RbY(TeO$_3$)$_2$ (Pnma), at the r2SCAN geometry
functional: HSE06 with spin-orbit coupling
calculated band gap: 4.28 eV

MnGa4 (Im-3m)
functional: r2SCAN+D4
formation enthalpy: -0.15 eV/atom

gamma′-Ni3Al (Pm-3m)
functional: revPBE
c$_{33}$: 234 GPa
c$_{44}$: 126 GPa
c$_{66}$: 126 GPa
experiment: C44 125 GPa (quoted from Yoo)

double perovskite WCoBa$_2$O$_6$
functional: revPBE
formation enthalpy: -2.14 eV/atom